Calculated properties

formula; symmetry; system; measured; method; remark; result
S₅Sc₂Zn₂; P3̄m1, No. 164; -; -; DFT-PBEsol; -; calculated smallest direct gap 1.642 eV
TiTaNbMo3; Cmm2; -; -; DFT-PBE; -; density of states within about 0.2 eV of the Fermi level 0.967 states/eV per atom
B₂Hf₂Ir₃Pt₃; P4mm, No. 99; -; -; DFT-PBE; -; "lattice constant a 3.971 Å; lattice constant c 9.540 Å; density 17.01 g/cm³; mean distance to the nearest neighbour 2.229 Å"
In3Ga3Al2As8; P3m1; -; -; DFT (LDA); doubtful: it includes the strain energy of another functional's geometry; formation energy -0.3 eV per atom
YScGa2N4; R-3m; -; -; PET-OMAD-S+D3(BJ) (machine-learned potential); -; lowest optical phonon at the zone centre (negative if imaginary) 86.82 cm⁻¹
Al₂InN₄Sc; P4/mmm, No. 123; -; -; PET-OMat-S (machine-learned potential); -; formation energy -0.8 eV per atom
Ba₂O₆SnTi; P4/mmm, No. 123; at 4 GPa; -; LAK; doubtful; electron effective mass 2.95 electron masses
Al₃InO₆; Pc, No. 7; -; -; DFT (LDA); doubtful: it includes the strain energy of another functional's geometry; formation energy -2.9 eV per atom
Ba2TiNbO6; P4/mmm; -; -; AM05; -; density of states within about 0.2 eV of the Fermi level 0.198 states/eV per atom
AlGa₃N₄; Pm, No. 6; (001)-plane biaxial strain: +2%; -; DFT-PBEsol; -; "lattice constant a 5.245 Å; lattice constant b 3.228 Å; lattice constant c 5.409 Å; density 5.298 g/cm³; mean distance to the nearest neighbour 1.932 Å; shortest distance from Ga to its first shell of neighbours 1.944 Å"
AlAs₄Sb₃; Pmm2, No. 25; -; -; SevenNet-l3i5 (machine-learned potential); -; lowest optical phonon at the zone centre (negative if imaginary) 37.95 cm⁻¹
Fe₂IrNi₅; I4/mmm, No. 139; -; -; revTPSS; -; magnetic moment 1.2 μB per atom
Zn2GaAl3O8; Cm; +1.6% biaxial strain in the (100) plane; -; SCAN; doubtful; hole mass (harmonic mean over directions) 1.542 m_e
HfSe₆TiZr; -; 2D slab, biaxial strain ε_∥ = +2.4%; -; DFT-r2SCAN; -; calculated band gap 0.6 eV
wurtzite aluminium antimonide; -; +2.4% (0001) biaxial strain, out-of-plane dimension fixed; -; DFT-PBE; -; "energy relative to the unstrained cell 12.06 meV/atom; mean in-plane stress, positive in tension 2.687 GPa"
STeZn₂; P3m1, No. 156; -; -; PET-OMAD-S (machine-learned potential); -; formation energy -0.5 eV per atom
TaW2Nb; F-43m; -; -; DFT-PBEsol; -; volume 16 Å³ per atom
Mo₄N₃; I4/mmm, No. 139; -; -; DFT-PBE; doubtful: it includes the strain energy of another functional's geometry; formation energy -0.3 eV per atom
BiSc₃Se₂Te₄; R3m, No. 160; -; -; PBE+D3(BJ); -; "density 5.999 g/cm³; mean distance to the nearest neighbour 2.838 Å; lattice constant a 4.055 Å; lattice constant c 59.01 Å; mean distance from the Sc site to its 6 nearest neighbours 2.861 Å"
GaIn₂N₄Sc; P3m1, No. 156; (0001)-plane biaxial strain: +1.2%; -; DFT-PBE; -; volume 15 Å³ per atom
Cl₂P₂SbV; P6̄m2, No. 187; -; -; PBE+D3(BJ); -; calculated band gap 0.0 eV
LaRh2As2; P4/nmm; -0.75% biaxial strain in the (001) plane; -; LAK; -; density of states within about 0.2 eV of the Fermi level 0.568 states/eV per atom
diindium trioxide; Pbcn, No. 60; -; "a = 7.929, b = 5.482, c = 5.59 Å (powder, on the paper's own axes); In2O3 (bcc, Ia-3): density 7.18 g/cm³"; DFT-r2SCAN; -; "density 7.471 g/cm³; mean distance to the nearest neighbour 2.142 Å; lattice constant a 7.975 Å; lattice constant b 5.516 Å; lattice constant c 5.611 Å; shortest distance from In to another atom 2.135 Å"
BiCo₂CuO₄; C2/m, No. 12; at 10 GPa; -; DFT-r2SCAN; -; volume 11 Å³ per atom
B1 silver monochloride; -; -; formation enthalpy -127 kJ/mol (cubic, 293 K); PET-OMAD-S (machine-learned potential); -; formation energy -0.4 eV per atom
Cs₂FH; R3̄m, No. 166; uniaxial strain ∥ [0001]: +2.4%; -; DFT-PBE; -; mean transverse strain -0.650 %
Ba₂O₆TiZr; Fm3̄m, No. 225; -; -; DFT-PBE; -; formation energy -3.2 eV per atom
selenium disulphide; C2, No. 5; -; -; PBE+D3(BJ); -; static dielectric constant 10
AuCa₆Ga; C2/m, No. 12; -; -; PET-OMAD-S (machine-learned potential); -; formation energy -0.3 eV per atom
BiSbSeTe₂; R3m, No. 160; -; -; PBE+D3(BJ); -; volume 31 Å³ per atom
Na₂O₄PtV; C2/m, No. 12; lattice fixed to that of Na₂NiVO₄; -; DFT-PBE; -; "spin polarisation near the Fermi level 42.66 %; largest spin moment on one atom 1.305 μB"
Mo₂RuW; Fm3̄m, No. 225; -; -; rSCAN; -; volume 15 Å³ per atom